B1 scandium(III) nitride was studied in DFT-PBE, where its volume equals 11.5 Å³ per atom. Experiment gives it a volume of 11.39 Å³/atom (diffraction).
Within DFT (LDA), osbornite (titanium(III) nitride) is found to have a volume of 9.1 Å³ per atom. Experiment gives TiN (Fm-3m) a volume of 9.51 Å³/atom (diffraction).
Within MACE-MPA-0 (machine-learned potential), Ca3NSb (Pm-3m) (+2.4% uniaxial strain along [001]) is found to have a volume of 23.4 Å³ per atom. In experiments on unstrained Ca3NSb (Pm-3m), the volume is 22.87 Å³/atom (diffraction).
Within PET-OMAD-S (machine-learned potential), BP (boron monophosphide) (P63/mmc) is found to have a volume of 10.1 Å³ per atom. Experiment gives BP (F-43m) a volume of 11.77 Å³/atom (diffraction).
Within DFT-PBEsol, LaAl3 (lanthanum trialuminide) (P63/mmc) is found to have a volume of 24.0 Å³ per atom.
cubic tripotassium antimonide was studied in RPBE, where its volume equals 41.9 Å³ per atom. When it is measured, the volume is 38.29 Å³/atom (diffraction).
CaAl2Se4 (I-4) was studied in DFT-PBEsol, where its volume equals 25.3 Å³ per atom.
NiSn2 (P-3m1) was studied in DFT-PBEsol, where its volume equals 19.8 Å³ per atom.
Within DFT-PBEsol, AlBAs2 (P-4m2) is found to have a volume of 18.0 Å³ per atom.
Within PET-OMAD-S (machine-learned potential), A15 Ta3Au is found to have a volume of 17.3 Å³ per atom. Measurements on Ta3Au (Pm-3n) find a volume of 17.78 Å³/atom (diffraction).
Within RPBE, WHfN2 (P-6m2) is found to have a volume of 11.3 Å³ per atom.
tetragonal titanium(II) hydride was studied in DFT-PBEsol, where its volume equals 7.0 Å³ per atom. Experiment gives it a volume of 7.25 Å³/atom (diffraction).
Within DFT-PBE, ordered ZnSe0.5Te0.5 (P-4m2) (-3.6% (001) biaxial strain) is found to have a volume of 25.5 Å³ per atom.
Within r²SCAN+D4, B1 muriate of potash is found to have a volume of 30.8 Å³ per atom. As measured, it has a volume of 31.08 Å³/atom (298 K, diffraction).
Within PET-OMat-S+D3(BJ) (machine-learned potential), InAl2As3 (P3m1) is found to have a volume of 24.6 Å³ per atom.
defect chalcopyrite zinc gallium sulfide (I-4) was studied in DFT-PBEsol, where its volume equals 20.4 Å³ per atom.